Q: What does r²SCAN give for BiO(IO$_3$) (Pca2$_1$, orthorhombic)?
A: The static permittivity is 30.

Q: What does r²SCAN give for BaSn3 (P63/mmc)?
A: The volume is 32 Å³ per atom.
In experiments on it, the volume is 30.93 Å³/atom (120 K, diffraction).

Q: What does r2SCAN+rVV10 give for Tl$_3$BaInI$_6$ (I4mm, tetragonal)?
A: The volume is 40 Å³ per atom.

Q: What does r²SCAN give for CuGaSi2As4 (I-42m)?
A: The net moment is 0.0 μB per atom.

Q: What does r²SCAN give for MgNiSn (F$\bar{4}$3m, cubic)?
A: The density is 6.01 g/cm³, the energy above competing phases is 26 meV/atom, the cohesive energy is 3.46 eV/atom and the states at Fermi level is 0.50 per eV per atom.

Q: What does r²SCAN give for Y$_3$Ag$_4$Si$_4$ (Immm, orthorhombic)?
A: The density is 6.36 g/cm³, the energy above competing phases is 4 meV/atom, the cohesive energy is 4.40 eV/atom and the states at Fermi level is 0.21 per eV per atom.

Q: What does r2SCAN+rVV10 give for TlF (Fm-3m)?
A: The net moment is 0.0 μB per atom.

Task: estimate the linear response in PBEsol result for YMgRh$_4$ (F$\bar{4}$3m, cubic).
Answer: electron-phonon coupling λ 0.53

Task: estimate the r2SCAN, for the best-conducting or the mean polarisation result for K$_2$MgPd$_2$ (P4/nmm, tetragonal).
Answer: energy of the lowest plasmon for the best-conducting or the mean polarisation 4.58 eV

Q: What does r2SCAN+rVV10 give for PdBr$_2$ (C2/m, monoclinic)?
A: The density is 5.50 g/cm³ and the cohesive energy is 2.84 eV/atom.
When PdBr2 (P21/c) is measured, the cohesive energy is 2.47 eV per atom (heats of formation). When PdBr2 (monoclinic, P21/c) is measured, the density is 5.173 g/cm³ (289 K).

Task: estimate the r2SCAN+rVV10 result for SrLa$_2$Sn$_2$As$_4$ (P$\bar{3}$m1, trigonal).
Answer: density 5.82 g/cm³, energy above competing phases 58 meV/atom, cohesive energy 4.39 eV/atom and states at Fermi level 0.02 per eV per atom

Task: estimate the r²SCAN result for La$_5$Ge$_3$ (P6$_3$/mcm, hexagonal).
Answer: volume 31 Å³ per atom

Task: estimate the r²SCAN result for LiVAs (Pnma, orthorhombic).
Answer: density 4.98 g/cm³, cohesive energy 3.61 eV/atom and states at Fermi level 0.108 per eV per atom

Task: estimate the r²SCAN result for Ta$_2$WOs (Fm$\bar{3}$m, cubic).
Answer: density 18.73 g/cm³, energy above competing phases -39 meV/atom, cohesive energy 8.35 eV/atom and states at Fermi level 0.23 per eV per atom

Q: What does PET-MAD, harmonic (on a structure that the potential relaxed and DFT didn't) give for TiIrH3 (Cmcm) (element: H)?
A: The lowest optical phonon at Γ (negative if imaginary) by a learned potential is 104 cm⁻¹, the highest phonon at Γ without the LO shift by a learned potential is 2012 cm⁻¹, the lowest phonon among the waves that double the cell (negative if imaginary) by a learned potential is 40 cm⁻¹, the most imaginary phonon (negative, or 0 if there is none) by a learned potential is 0 cm⁻¹, the top of the phonon spectrum by a learned potential is 2038 cm⁻¹ and the mean phonon frequency by a learned potential is 700 cm⁻¹.

Q: What does r2SCAN, at 300 K with vibrations give for CaHF (F$\bar{4}$3m, cubic)?
A: The volume at 300 K with vibrations by r2SCAN is 13.71 Å³ per atom.

Task: estimate the r²SCAN result for LiCoP (P4/nmm, tetragonal) (remark: the magnetic order is undecided).
Answer: net moment 0.1 μB per atom

Q: What does PET-OMAD give for Hf$_3$Si$_2$ (P4/mbm, tetragonal)?
A: The rise of pressure for each kelvin at fixed volume and 300 K by a learned potential is 3.76 MPa/K.

Q: What does r²SCAN give for Sn2SeS (P21/m)?
A: The hole mass in the heaviest direction is 2.35 mₑ, the holes' distance to the next band at their edge is 0.47 eV, the electrons' least distance to the next band, among the states near their edge is 0.63 eV, the holes' least distance to the next band, among the states near their edge is 0.21 eV and the mean electron mass within the layers in r2SCAN is 0.19 mₑ.

Q: What does linear response in PBEsol give for BaIrP (P2$_1$3, cubic)?
A: The electron-phonon coupling λ is 0.34.

Task: estimate the G0W0@r2SCAN result for Li$_3$InP$_2$ (I$\bar{4}$2d, tetragonal) (start: r²SCAN).
Answer: least direct gap by G0W0 from r2SCAN 2.41 eV and excess of the least direct gap over the band gap by G0W0 from r2SCAN 0.00 eV
In the lab, Li3InP2 (I41/acd) shows a band gap of 1.99 eV (powder, UV-Vis reflectance).

Q: What does r2SCAN+rVV10 give for AgLuS$_2$ (I4$_1$md, tetragonal)?
A: The density is 6.97 g/cm³, the energy above competing phases is 17 meV/atom and the cohesive energy is 4.98 eV/atom.

Q: What does r2SCAN+rVV10 give for CsAuSe4 (C2/m) (remark: without LO-TO splitting)?
A: The top optical phonon is 279 cm⁻¹.

Task: estimate the r2SCAN with the coupling to phonons result for ScAl$_2$B$_4$ (Immm, orthorhombic).
Answer: Sommerfeld coefficient γ in r2SCAN 1.94 mJ/(mol K²)